Calculated properties

Cs2LiBiBr6 (#123), constrained to the Cs2LiBiI6 lattice
functional: PBEsol
remark: without LO-TO splitting
highest-frequency Γ mode without LO–TO splitting: 177 1/cm

GaSc2AlB2N6 (Cm), -2% uniaxial strain along [100]
functional: PBE
volume per atom: 10.4 Å³/atom

NbSSe (#164)
functional: PBE
density of states within about 0.2 eV of the Fermi energy: 0.898 states/eV per atom

Hf5Zr2C7 (#12)
functional: PET-OMAD-S (machine-learned potential)
K_0: 224 GPa

CaSi2 (#139)
functional: PBEsol
remark: doubtful
ab-plane unscreened plasma frequency: 8.490 eV

TiSi2O6 (#5), under biaxial strain of -0.75% in the (001) plane
functional: PBE
a-axis length: 9.402 angstrom
lattice parameter b: 5.015 angstrom
unit cell dimension c: 5.777 angstrom
mass per unit volume: 2.439 g/cm^3
mean nearest-neighbor separation: 1.652 angstrom
minimum distance from Ti to its nearest neighbors: 1.813 angstrom

SiBr4 (#14), under 1.5 GPa pressure
functional: r²SCAN+D3(BJ)
volume per atom: 29.4 Å³/atom
observed: SiBr4 (P21/c) at ambient pressure: volume 33.91 Å³/atom (147 K, diffraction)

SnCuO2 (#99)
functional: vdW-DF2
volume per atom: 17.5 Å³/atom

Ga6P4SbAs (Cm)
functional: PBEsol
m_e*: 0.09 m_e

ThGa2 (#191)
functional: PBEsol
volume per atom: 21.5 Å³/atom
observed: volume 22.17 Å³/atom (diffraction)

Ti3SiSe8 (#12), under biaxial strain of -1.6% in the (100) plane
functional: PBE
density of states within about 0.4 eV of the Fermi energy: 0.341 states/eV per atom

ordered W0.5Mo0.5 (#166)
functional: PBEsol
volume per atom: 15.9 Å³/atom

FeAlN2O8 (#5)
functional: PBE
remark: doubtful
hole effective mass (harmonic mean over directions): 3.386 m_e

W2Mn3Si (P63/mmc), -1.2% uniaxial strain along [0001]
functional: PBEsol
a-axis length: 4.750 angstrom
unit cell dimension c: 7.556 angstrom
mass per unit volume: 12.61 g/cm^3
mean nearest-neighbor separation: 2.448 angstrom
minimum distance from Si to its nearest neighbors: 2.360 angstrom
d_max from Si to its first coordination shell: 2.360 angstrom

ordered In0.75Ga0.25Se (#156), under uniaxial strain of -1% in the [1-100] direction
functional: MACE-MPA-0+D3(BJ) (machine-learned potential)
strain energy E_s: 0.541 meV/atom
axial stress under uniaxial loading (tensile positive): -0.597 GPa

dolomite-type MgCdC2O6 (#148), +3.6% [1-100]/[0001] shear strain
functional: PBE
theoretical E_g (direct): 4.288 eV

Mg2CdZn3O6 (#8)
functional: r2SCAN
theoretical E_g (direct): 1.679 eV

InB3N4 (#44)
functional: PBE+D3(BJ)
volume per atom: 11.4 Å³/atom

orthorhombic PdSi
functional: PBEsol
density of states within about 0.2 eV of the Fermi energy: 0.277 states/eV per atom

Li4MnTe3O12 (#3)
functional: r2SCAN
maximum local spin moment: 2.890 μB

TiNiGePb (#31)
functional: r2SCAN
mass per unit volume: 8.716 g/cm^3
mean nearest-neighbor separation: 2.568 angstrom
a-axis length: 4.134 angstrom
lattice parameter b: 6.644 angstrom
unit cell dimension c: 5.359 angstrom
mean distance d_avg of the 9 nearest atoms from the Pb site: 3.183 angstrom

LiAgCl2 (#166)
functional: PBE
m_e*: 0.57 m_e

PtSi5C5Sn (#156), under uniaxial strain of +0.8% in the [1-100] direction
functional: PBE
density of states within about 0.4 eV of the Fermi energy: 0.112 states/eV per atom

BaAlPb (#187)
functional: PET-MAD-S 1.6 (machine-learned potential)
G_VRH: 24.28 GPa
Hill-averaged Young's modulus: 59.47 GPa
single-crystal elastic constant C11: 73.58 GPa
single-crystal elastic constant C12: 24.14 GPa
single-crystal elastic constant C13: 18.32 GPa
single-crystal elastic constant C33: 58.31 GPa

V2Ag4GaSi (R-3m)
functional: PBE
mass per unit volume: 7.994 g/cm^3
mean nearest-neighbor separation: 2.762 angstrom
a-axis length: 4.526 angstrom
unit cell dimension c: 22.17 angstrom
mean distance d_avg of the 8 nearest atoms from the V site: 2.772 angstrom

Rb2KVF6 (Fm-3m)
functional: WC
volume per atom: 17.3 Å³/atom
observed: volume 17.36 Å³/atom (diffraction)

Sc2In2AlN5 (#160)
functional: PBEsol
a-axis length: 3.163 angstrom
unit cell dimension c: 38.67 angstrom
mass per unit volume: 6.192 g/cm^3
mean nearest-neighbor separation: 2.214 angstrom
minimum distance from Sc to its nearest neighbors: 2.216 angstrom
d_max from Sc to its first coordination shell: 2.242 angstrom

ordered Al0.75Ga0.25As (#215), (111)-plane biaxial strain: -2.25%, cell clamped out of plane
functional: revPBE+D3(BJ)
strain energy E_s: 12.56 meV/atom
mean in-plane stress σ_∥ (positive = tensile): -4.744 GPa

KMn4Fe3O12 (#204)
functional: r2SCAN
magnetization M: 0.05 Bohr magnetons per atom

Li2PtO2 (#71), constrained to the Li2NiO2 lattice
functional: MACE-MPA-0 (machine-learned potential)
remark: doubtful: it relaxed to a cell whose proportions differ from the given one's by over 8%
G_VRH: 45.91 GPa
Hill-averaged Young's modulus: 122.8 GPa
VRH Poisson's ratio: 0.338
longitudinal sound velocity v_l (polycrystalline): 4.955 km/s
v_t (polycrystal): 2.454 km/s
Debye temperature from elastic constants: 374.5 K

In2ZrN2S2 (#187), under 4 GPa pressure
functional: HSE06
theoretical E_g (direct): 0.192 eV

Al5GaP6 (#157), under biaxial strain of +0.8% in the (0001) plane
functional: PBEsol
strain energy E_s: 1.528 meV/atom
mean in-plane stress σ_∥ (positive = tensile): 1.480 GPa